With PBEsol, we obtain for huanzalaite (MgWO4) a volume of 11 Å³ per atom. Experiment gives it a volume of 10.98 Å³/atom (diffraction). Calculations on ScZr2AgCu2Al3 in Amm2 with PET-OMAD-S (machine-learned potential) yield a volume of 17 Å³ per atom.